Calculated properties

Task: estimate the DFT code (PBEsol) result for Si: silicon with 2 B and 1 Pt added, and 1 Si removed, in charge state −2, structure e9c5d5.
Answer: energy from the start 0.36 eV

Q: What does HSE06+D3 give for In(TeO3)Br (space group P21/c)?
A: The formation energy is -1.2 eV per atom.

Q: What does our DFT code (PBE, five facets) give for TiRe (B2) under conditions of rhenium richness 0?
A: The share of {100} facets is 94.4 %, the share of the leading facets is 94.4 %, the spread of the work function is 46 meV and the mean surface stress is 0.463 N/m.

Task: estimate the r²SCAN+rVV10 result for lithium aluminum disulfide(0001) (space group P3m1) (remark: may be polar).
Answer: surface energy 0.2 J/m²

Q: What does r²SCAN+rVV10 give for SbVZr (space group P4/nmm)?
A: The density is 7.62 g/cm³, the cohesive energy is 5.12 eV/atom and the states at Fermi level is 0.67 per eV per atom.

Q: What does r²SCAN+rVV10 give for F8PbTh (space group Pc)?
A: The density is 7.18 g/cm³, the energy above competing phases is 28 meV/atom and the cohesive energy is 4.92 eV/atom.

Q: What does r²SCAN+rVV10 give for Na2PbCl6 (space group P-31m)?
A: The formation energy is -1.4 eV per atom.

Q: What does HSE06 give for As4IO6Tl (space group P6/mmm)?
A: The calculated least direct gap is 4.25 eV.

Q: What does PBE give for the (001) surface of CaCo2Ge2 (space group I4/mmm) (another cut, no spin)?
A: The work function is 2.2 eV.

Task: estimate the VASP (PBE-TS) result for AlPO4-LAU at T = 380 K and p = 3 bar (Cl2/N2 mixture, 5% Cl2).
Answer: selectivity 183

Q: What does r²SCAN give for a hydrogen interstitial in NdRuSi3 (space group I4mm) (remark: 4f moments left out)?
A: The binding energy of one added H atom is -0.36 eV, the volume that one added H atom takes up is 3.0 Å³ and the change of the cell's net moment with one H atom added is 0.00 μB.

Q: What does Quantum ESPRESSO (PBE, charged gate) give for Cl|Si4|NC at +2% strain with 24.5×10¹² holes per cm²?
A: The Stark shift of the gap is -27 meV.

Task: estimate the PBE result for PdCu4 (space group P213).
Answer: density 9.05 g/cm³, energy above competing phases 94 meV/atom, cohesive energy 3.55 eV/atom and states at Fermi level 0.29 per eV per atom

Task: estimate the learned potential, on a structure that it relaxed and DFT didn't result for the (0001) surface of Ni3BiSb2Te (space group P3m1).
Answer: adsorption energy of C by a learned potential, which relaxed the structure 4.37 eV, adsorption energy of CH3 by a learned potential, which relaxed the structure 1.21 eV and adsorption energy of C less that of CH3 by a learned potential, which relaxed the structure 3.16 eV

Q: What does r²SCAN+rVV10 give for O5SeY2 (space group P21/m)?
A: The net magnetic moment is 0.0 μB per atom.

In experiments on DyAlO3 (perovskite, Pnma), the density is 7.702 g/cm³ (from unit-cell volume).
Q: What does r²SCAN give for DyAlO3 (space group Imma)?
A: The density is 7.83 g/cm³.

Q: What does rev-vdW-DF2 give for SrMgH4 (space group Cmc21)?
A: The volume is 12 Å³ per atom.

Task: estimate the r²SCAN result for N2PuSr (space group R-3m).
Answer: formation energy -1.3 eV per atom

Task: estimate the r²SCAN result for a hydrogen interstitial in NbRuSb half-Heusler.
Answer: binding energy of one added H atom -1.23 eV, volume that one added H atom takes up 3.0 Å³ and change of the cell's net moment with one H atom added 0.00 μB

When Be2SiO4 (R-3) is measured, the band gap is 8.5 eV (single crystal, 300 K, estimate from VUV reflection and luminescence excitation spectra).
Task: estimate the HSE06 result for beryllium silicate (space group I-42d).
Answer: calculated band gap 8.1 eV

Q: What does r²SCAN give for L11 CuPt?
A: The formation energy is -0.2 eV per atom.

Q: What does r²SCAN+rVV10 give for La2S2Te (space group P-3m1)?
A: The density is 5.18 g/cm³, the energy above competing phases is -23 meV/atom and the cohesive energy is 5.77 eV/atom.

As measured, NiAs (P63/mmc) has a density of 7.784 g/cm³ (niccolite, specific gravity).
Q: What does r²SCAN give for nickeline (NiAs) (space group P63/mmc)?
A: The density is 7.87 g/cm³, the energy above competing phases is 8 meV/atom, the cohesive energy is 4.05 eV/atom and the states at Fermi level is 0.46 per eV per atom.

Q: What does r²SCAN+rVV10 give for As2KMo2(001) (space group I4/mmm)?
A: The work function is 1.6 eV.